DFT results

Within r²SCAN, YIn6GaN8 (P3m1) (remark: without LO-TO splitting) is found to have a highest-frequency Γ mode without LO–TO splitting of 662 cm-1.

Within r²SCAN+rVV10+SOC, scandium gallium aluminum arsenide (ScGa₄AlAs₆) (P3m1) is found to have a ΔEf of -0.55 eV atom⁻¹.

SbB₃N₄ (P4̄m2) was studied in optB86b-vdW, where its volume equals 8.3 Å³ per atom.

Within v2-sregTM, the Ti-Mo-Ru compound Ti₂MoRu (Fm3̄m) is found to have a DOS within ~0.2 eV of EF of 0.984 states/eV per atom and an avg. Fermi velocity vF of 4.652 10⁵ m/s.

Within r²SCAN+rVV10, boron phosphide (BP) (P6̄m2) (-3% strain along the [11̄00] axis, no transverse cell relaxation) is found to have a softest optical mode frequency at q = 0 (negative if unstable) of 38.68 cm-1.

Within GGA-PBEsol, the V-Au compound VAu₂ (Cmcm) is found to have a lattice parameter a of 8.421 angstrom, a cell length b of 4.779 angstrom, a cell parameter along the c axis of 4.779 angstrom, a theoretical density of 15.37 g/cm^3 and a mean nearest-neighbour distance of 2.750 angstrom. Experimentally, it has a = 8.482, b = 4.81, c = 4.684 Å (diffraction, on the paper's own axes).

TiRu5Si4 (P4/mmm) was studied in GGA-PBEsol, where its DOS within ~0.2 eV of EF equals 0.224 states/eV per atom, its polycrystalline shear modulus in the Voigt-Reuss-Hill approximation equals 114.7 GPa, its VRH-averaged elastic modulus E equals 301.0 GPa, its c11 equals 486.5 GPa, its c12 equals 142.8 GPa and its c13 equals 164.0 GPa.

Within LDA, AlGaB₂Sb₄ (Pmm2) is found to have a volume of 22.5 Å³ per atom.